DFT results

vdW-DF-cx predicts that cristobalite-type boron arsenate (5 GPa) has a calculated minimum vertical band gap of 4.767 eV.
PBEsol gives hexagonal close-packed lutetium a θ<sub>D</sub>^el of 199.8 K. In experiments on it, the Debye temperature is 183.2 K (calorimetric, at 0 K).
r2SCAN gives V<sub>2</sub>C (divanadium carbide) (space group P-3m1) a bulk resistivity at room temperature of 23 μΩ-cm.
PBEsol predicts that Ge3Si (space group P-4m2) has a V/N of 22 Å³ per atom.
r2SCANh gives BaMg<sub>2</sub>P<sub>2</sub> (space group P-3m1) a calculated band gap E<sub>g</sub> of 2.0 eV.
PBEsol gives B1 lithium chloride a v<sub>L</sub> (polycrystal) of 5.547 km/s, a S-wave velocity of the polycrystalline material of 3.306 km/s and a θ<sub>D</sub>^el of 430.4 K. Measurements on LiCl (Fm-3m) find a longitudinal speed of sound of 5.26 km/s (NaCl structure, polycrystal, derived from elastic constants and density, VRH average), a transverse speed of sound of 3.06 km/s (at 298 K) and a Debye temperature of 420 K.
PBEsol predicts that Ta<sub>2</sub>RhCu (space group I4/mmm) has an E<sub>f</sub> of -0.2 eV atom⁻¹.
LDA gives VPd<sub>2</sub> (space group Immm) a density of states within about 0.2 eV of the Fermi energy of 0.800 states/eV per atom and a Fermi-surface average of v<sub>F</sub> of 4.142 10⁵ m/s.